Calculated properties

Formula	Space group	Method	Remark	Heat of formation [eV atom⁻¹]	lab value
rhombohedral RbPtF6	R-3m, #166	hybrid DFT (HSE06)	doubtful: it includes the strain energy of another functional's geometry	-1.71	-
cubic MgScPtAu	F-43m, #216	PET-OMAD-S (machine-learned potential)	-	-0.89	-
tetragonal TiNiAl2	P4/mmm, #123	mBEEF	-	-0.52	-
rhombohedral ordered In0.25Al0.75P0.25Sb0.75	R3m, #160	SevenNet-0 (machine-learned potential)	-	-0.21	-
tetragonal SrPbO3	I4/mcm, #140	DFT-LDA	-	-2.06	SrPbO3 (Pnma): formation enthalpy = -949.4 kJ/mol (powder, 298.15 K, isoperibol solution calorimetry in 6M HCl)
orthorhombic Al3BSb3As	Amm2, #38	DFT (r2SCAN)	-	-0.11	-
orthorhombic Ba3SrAsBiO	Imm2, #44	DFT (r2SCAN)	-	-1.77	-
Cs2RbAlF6	Fm-3m	DFT (r2SCAN)	-	-3.44	-
half-Heusler HfCoBi	-	r2SCAN+rVV10	-	-0.35	-
tetragonal Ta3WV4Ge4	I4mm, #107	DFT (PBEsol)	-	-0.32	-
orthorhombic Mo2Sn3Pb	Fmm2, #42	DFT (r2SCAN)	-	0.15	-
NbWS4	P2/m	DFT (PBEsol)	doubtful: it includes the strain energy of another functional's geometry	-0.84	-
HfAgSi	P-6m2	RPA@r2SCAN	-	-0.16	-
hexagonal MgTi2C	P63/mmc, #194	DFT (r2SCAN)	-	-0.57	-
tetragonal Ta3WMo2	P4/mmm, #123	optB88-vdW	-	-0.16	-
VNbWC3	I4mm	SCAN+rVV10	doubtful: it includes the strain energy of another functional's geometry	-0.27	-
rhombohedral ordered Cd0.6Hg0.4Te	R3m, #160	N12	-	-0.29	-
orthorhombic PbCdSn2Se4	Pmmm, #47	DFT-LDA	-	-0.42	-
rhombohedral GaAsO3	R3m, #160	hybrid DFT (HSE06)	-	-1.53	-
Cd2Pb2SnS5	R3m	PET-OMat-S+D3(BJ) (machine-learned potential)	-	-0.62	-
cubic Hf2Ir6C	Fm-3m, #225	MACE-MPA-0 (machine-learned potential)	-	-0.66	-
orthorhombic Sr3PbO4	Amm2, #38	DFT (r2SCAN)	-	-2.53	-
TiRhAl5	P4/mmm	DFT-LDA	-	-0.57	-
monoclinic Ag5Sn	C2, #5	r2SCAN+SOC	doubtful: it includes the strain energy of another functional's geometry	0.02	-